DFT results

Calculations on Zr4Hf3N7 (C2/m) (+1% biaxial strain in the (001) plane) with r2SCAN meta-GGA yield a calculated VBM–CBM gap of 0.00 eV. Calculations on Al2NiRu (P4/mmm, tetragonal) (+1.6% uniaxial strain along [001]) with PW91 yield a calculated VBM–CBM gap of 0.00 eV. Calculations on As2O2PbTe2 (R-3m, rhombohedral) with HSE06 hybrid DFT yield a calculated VBM–CBM gap of 0.99 eV. With optB88-vdW, we obtain for Ge2N4Si (R3m, rhombohedral) (+3% biaxial strain in the (11-20) plane) a calculated VBM–CBM gap of 1.50 eV. With DFT (PBE), we obtain for BC2P (P222_1, orthorhombic) (-2.4% uniaxial strain along [100]) a calculated VBM–CBM gap of 0.89 eV. Calculations on NiPdPtRu (Pmmm, orthorhombic) with RPBE yield a calculated VBM–CBM gap of 0.00 eV. Calculations on Mg4Ge2SnSiN8 (P1) (+0.75% shear strain between [001] and [100]) with PBE+D3(BJ) yield a calculated VBM–CBM gap of 2.52 eV. Calculations on LiGaS2 (Cm) with PBE0@PBE yield a calculated VBM–CBM gap of 2.49 eV. In the lab, LiGaS2 (Pna21) shows a band gap of 3.93 eV (300 K, optical absorption). Calculations on lithium thioindate (I-42d, tetragonal) (on the lattice of LiInSe2) with PBE+D3(BJ) yield a calculated VBM–CBM gap of 1.93 eV. When unstrained LiInS2 (Pna21) is measured, the band gap is 3.59 eV (298 K). Calculations on CdHgSTe (P3m1, trigonal) (+1.6% biaxial strain in the (0001) plane) with HSE06 hybrid DFT yield a calculated VBM–CBM gap of 0.00 eV. With DFT (PBEsol), we obtain for a 2D slab of BiInSe3 a calculated VBM–CBM gap of 1.09 eV. Calculations on GeHf2O6Sn (P4/mmm, tetragonal) (at 2 GPa) with DFT-LDA yield a calculated VBM–CBM gap of 1.58 eV.